Simulation summary

Within r2SCAN+U, CePuCl6 (P-6) is found to have a volume of 26.0 Å³ per atom.

Within DFT-r2SCAN, tetragonal BiCrPd14 (P4/mmm) is found to have a volume of 15.4 Å³ per atom.

Within r2SCAN+rVV10, orthorhombic Ce2K2Se5 (Cmce) is found to have a volume of 28.1 Å³ per atom.

triclinic C7H3FIN (P-1) was studied in r2SCAN+rVV10, where its volume equals 14.1 Å³ per atom.

Hf2Co2Ag (P4/mbm) was studied in DFT-r2SCAN, where its volume equals 16.2 Å³ per atom.

rhombohedral Ag2Nb4O11 (R-3c) was studied in DFT-r2SCAN, where its volume equals 12.1 Å³ per atom. As measured, Ag2Nb4O11 (Cc) has a volume of 12.12 Å³/atom (diffraction).

monoclinic ordered Sc3Ga1.5Al0.5 (P21/m) was studied in DFT-r2SCAN, where its volume equals 19.9 Å³ per atom.

Within DFT-r2SCAN, orthorhombic Cu3La2Zn5 (Ibam) is found to have a volume of 18.2 Å³ per atom.

tetragonal Ir2LaZr2 (I4/mmm) was studied in DFT-r2SCAN, where its volume equals 22.8 Å³ per atom.

rhombohedral FSY (R-3m) was studied in DFT-r2SCAN, where its volume equals 19.5 Å³ per atom. Experimentally, FSY (P63/mmc) has a volume of 19.88 Å³/atom (diffraction).

La5Ni2Pd5 (C2/m) was studied in DFT-r2SCAN, where its volume equals 23.0 Å³ per atom.

tetragonal Ga5IrSc2 (I4/mmm) was studied in DFT-r2SCAN, where its volume equals 16.2 Å³ per atom.